DFT results

We ran PBE0 on the V(O)-F(O) complex in corundum (aluminium oxide) and found that its binding energy (positive if bound) for F(O)^{+} + V(O)^{2+} -> (F(O)-V(O))^{3+} is -0.63 eV, its binding energy (positive if bound) for F(O)^{+} + V(O)^{+} -> (F(O)-V(O))^{2+} is -0.39 eV, its binding energy (positive if bound) for F(O)^{+} + V(O)^{0} -> (F(O)-V(O))^{+} is 0.05 eV, its binding energy (positive if bound) for F(O)^{+} + V(O)^{-} -> (F(O)-V(O))^{0} is 1.27 eV and its binding energy (positive if bound) for F(O)^{-} + V(O)^{0} -> (F(O)-V(O))^{-} is 1.32 eV.
When the (20-1) surface plane of Sc2Si9B36C (space group Cm) (terminated by a half-occupied layer of Sc over Si3B3C) is calculated with DFT (r2SCAN), the E_vac − EF is 4.39 eV.
When the (001) surface of C9H10AgNO3 (space group P21) (ending in H over H and C, from the bulk band edges) is calculated with hybrid DFT (HSE06), the E_vac − E_VBM is 5.89 eV.
We ran DFT (r2SCAN) on the neutral point defect V(S) in Sc2SeS2 (space group Immm) (S-rich conditions) and found that its E_f (unrelaxed) is 4.42 eV.
When migration of the Ni interstitial in rhombohedral lanthanum aluminum oxide (space group R-3c) (+1 charge state, unpaired electrons: 1) is calculated with hybrid DFT (HSE06), the ΔEm for 3D migration is 1.97 eV.
We ran RPA+ on HSE06's orbitals on the Sn–vacancy pair moving on the Si sublattice in 4H-silicon carbide (neutral, unpaired electrons: 2) (remark: The program warned of gap_may_close and lost_moment; this method missed its lab check) and found that its migration barrier in the (0 0 1) plane is 6.30 eV.
We ran r²SCAN with HSE06 band edges on the point defect Al(Si) in Ho2Si4CN6 (space group P2_1/c) (4e site at (0.18, 0.23, 0.66), most favorable growth conditions for the defect) (remark: further charges may be stable) and found that its formation energy at the VBM for charge state +1 is 3.01 eV, its formation energy at the VBM for charge state 0 is 2.71 eV and its formation energy at the VBM for charge state -1 is 3.26 eV.
When the Sr(Hf)-Sr(Hf) complex in HZO (space group Pc) (alloy with ordered site occupancy) is calculated with DFT (r2SCAN) (remark: the host may rearrange around Sr_Hf–Sr_Hf(0)), the binding energy (positive if bound) for Sr(Hf)^{0} + Sr(Hf)^{0} -> (Sr(Hf)-Sr(Hf))^{0} is 0.68 eV.
We ran r²SCAN with HSE06 band edges on the point defect Cu(i) in sulvanite copper niobium sulfide (space group P-43m) (in the growth environment that most promotes this defect) and found that its midgap formation energy is 0.80 eV.
In experiments on PbS (Fm-3m), the volume is 25.86 Å³/atom (120 K, diffraction). We ran r²SCAN+rVV10 on lead sulphide (space group Pnma) and found that its volume per atom is 26.2 Å^3/atom.
We ran DFT (r2SCAN) on the neutral point defect V(Sn) in Ru3Sn7 (space group Im-3m) (16f site at (0.16, 0.16, 0.16), Sn-rich conditions) and found that its formation energy E_f is 2.30 eV.
We ran r²SCAN with HSE06 band edges on the point defect Mo(As) in luzonite (Cu3AsS4) (in the growth environment that most promotes this defect) and found that its midgap formation energy is 1.11 eV.